Calculations on C8H6Te2 [P2_1/c] with rVV10 yield an incompressibility of 13 GPa. With DD-PBE0, we obtain for scandium aluminate [R-3c] a theoretical minimum direct band gap of 6.192 eV. Calculations on C12H12Cl4N2Pd [P-1] with r2SCAN+D3(BJ) yield an E_f of -0.24 eV/atom. Calculations on α-AgGaO2 [R-3m] (-0.8% uniaxial strain along [0001]) with r2SCAN meta-GGA yield a theoretical band-gap energy of 1.12 eV. Measurements on unstrained AgGaO2 (R-3m) find an optical gap of 2.4 eV (powder, optical onset). Calculations on ordered Zr0.2Ti0.8Te2 [P-3m1] with r2SCAN+D3(BJ) yield a theoretical band-gap energy of 0.00 eV. Calculations on ordered Ag2Si0.5Ge0.5S3 [P1] (+2% uniaxial strain parallel to [100]) with r2SCAN meta-GGA yield a cell parameter a of 6.658 Å, a unit-cell parameter b of 6.668 Å, a unit cell dimension c of 6.955 Å, a density of 4.603 g/cm^3, an average nearest-neighbor distance of 2.269 Å and a min. S–1NN distance of 2.080 Å. Calculations on Ca3FeNb2O9 [P-3m1] with r2SCAN meta-GGA yield a theoretical band-gap energy of 0.00 eV. With TM, we obtain for Al2NP [R3m] a volume per atom of 14.8 Å³ per atom.